Calculated properties

* NiAl in No. 166: PBEsol C13 93.90 GPa, C33 355.0 GPa, C44 69.78 GPa, Poisson's ratio (Hill) 0.312, aggregate compressional wave velocity VP 6.530 km s⁻¹, polycrystalline transverse sound velocity 3.415 km s⁻¹ [experiment: NiAl (Pm-3m): Poisson's ratio = 0.307]